monoclinic VTiO₄ (Pc); MACE-MPA-0 (machine-learned potential); G_H 74.19 GPa; VRH-averaged elastic modulus E 191.8 GPa; ν_H 0.293; polycrystalline longitudinal sound velocity 7.716 km s⁻¹; aggregate shear-wave velocity V_S 4.176 km s⁻¹; Debye temperature from elastic wave velocities 631.8 K
orthorhombic Sn₂Ni₂Cu₃Ag (Amm2), at a pressure of 4 GPa; LDA; V/N 13 Å3/atom
orthorhombic RhVSc₂Si₃ (Pnma); PBE; unit-cell edge length a 11.51 angstrom; b lattice parameter 3.863 angstrom; cell length c 10.05 angstrom
Pb3Mg3S2Se4 (P4mm); r²SCAN (remark: doubtful); effective mass of electrons 0.23 m_e
Na3As-type Na₃Sb; revPBE (remark: without LO-TO splitting); highest Γ-point phonon frequency 198 cm⁻¹
hexagonal Nb₂PbBa₃O₉ (P6₃/mmc), (0001)-plane biaxial strain: +1%; HSE06@PBE; theoretical direct band gap 4.126 eV
La2MnSiO6 (P4/mmm); PBE; net spin moment 0.3 μB per atom
cubic TiSrO₃, fixed BaTiO₃ cell; PBEsol; theoretical E_g 1.8 eV [observed: unstrained TiSrO3 (Pm-3m): band gap = 3.2 eV (powder, photoelectrochemical photocurrent spectrum)]
tetragonal AlScLu₂O₆ (I4/m), at a pressure of 8 GPa; r²SCAN; theoretical E_g 4.1 eV
rhombohedral ordered In₀.₅Ga₀.₅AlO₃ (R3), under uniaxial strain of -1.2% in the [0001] direction; PBEsol; average Poisson strain 0.240 %
orthorhombic ZnSrO₂ (Pnma); MACE-MPA-0 (machine-learned potential); heat of formation -2.2 eV per atom
trigonal CuCrSeTe (P3m1), under uniaxial strain of -1.6% in the [0001] direction; PBEsol (remark: doubtful); average Poisson strain 0.619 %
orthorhombic RuMoN₂ (Cmc2₁); r²SCAN; density of electronic states g(E) within roughly 0.4 eV on either side of the Fermi level 0.577 states/eV per atom
Ca2BiNbO6 (I4/m); MACE-MPA-0 (machine-learned potential); V/N 15 Å3/atom
hexagonal Ag₃Cl₂Br (P6̄m2); HSE06; theoretical E_g 2.1 eV
rhombohedral Cs₆OBr₄ (R3̄c), (0001)-plane biaxial strain: -1.6%; PET-OMAD-S (machine-learned potential); V/N 40 Å3/atom
tetragonal RuTiBa₂O₆ (P4/mmm); PBE (remark: doubtful); spin polarization near the Fermi level 22.12 %; maximum atom-resolved spin moment 0.472 Bohr magnetons
tetragonal TaSbO₅ (I4mm); r²SCAN; heat of formation -2.1 eV per atom
orthorhombic Pd₅Re₃ (Pmm2); MACE-MPA-0 (machine-learned potential); G_H 82.64 GPa; VRH-averaged elastic modulus E 220.7 GPa
trigonal SiH (P3̄m1), (0001)-plane biaxial strain: -3%; r2SCAN+D3(BJ); V/N 15 Å3/atom [observed: unstrained SiH (P-3m1): volume = 17.15 Å³/atom (diffraction)]
bct Sn (I4/mmm); PBE; elastic tensor component C13 42.86 GPa; elastic tensor component C33 64.57 GPa; elastic tensor component C44 10.27 GPa; ν_H 0.401; polycrystalline longitudinal sound velocity 2.906 km s⁻¹; aggregate shear-wave velocity V_S 1.182 km s⁻¹ [observed: Sn (I41/amd): longitudinal speed of sound = 3.3 km/s (isotropic), transverse speed of sound = 1.594 km/s (293 K); Sn (tetragonal, I41/amd): Poisson's ratio = 0.33 (298 K)]
Ge₂PtS₃Se₃, 2D slab, fixed Sn₂PtS₃Se₃ cell; PBE (remark: doubtful); ionization potential 5.9 eV
trigonal ordered PbGe₂.₅Si₂.₅ (P3m1); r²SCAN; V/N 24 Å3/atom
2H-SnS₂; LDA (remark: doubtful: it includes the strain energy of another functional's geometry); total energy with respect to the Fd3̄m structure -3.81 meV per atom
half-Heusler NiLuSb; r²SCAN; V/N 20 Å3/atom [observed: volume = 20.04 Å³/atom (diffraction)]
tetragonal In₃P₂Sb (I4̄m2), at a pressure of 3 GPa; SevenNet-l3i5 (machine-learned potential); lowest optical-branch frequency at the BZ center (negative for an imaginary mode) 47.32 cm⁻¹
orthorhombic V₃TaO₈ (Cmmm), (100)-plane biaxial strain: +0.8%; PBEsol; theoretical E_g 0.0 eV
triclinic In₂Ge₄O₁₁ (P1̄); r2SCAN+D3(BJ); theoretical direct band gap 1.615 eV
trigonal ordered Mg₀.₂₅Cd₀.₂₅Zn₀.₅O (P3m1), +2.25% equibiaxial strain in (0001), other strain components zero; MACE-MPA-0 (machine-learned potential); energy difference ΔE with respect to the unstrained lattice 9.523 meV per atom; half-trace of the in-plane stress tensor (compression negative) 4.814 GPa
Sc3Co2Ge3 (Cmcm); LDA; theoretical E_g 0.0 eV
MgCuO2 (Pmc21); PBEsol; density ρ 4.287 g/cm³; average distance from each atom to its closest neighbor 1.953 angstrom; unit-cell edge length a 3.312 angstrom; b lattice parameter 5.565 angstrom; cell length c 5.037 angstrom; average Cu-site bond length (4 nearest neighbors) 1.958 angstrom
tetragonal Zr₂InRbO₆ (I4̄2m), at a pressure of 2 GPa; PBE; lowest optical-branch frequency at the BZ center (negative for an imaginary mode) -142.8 cm⁻¹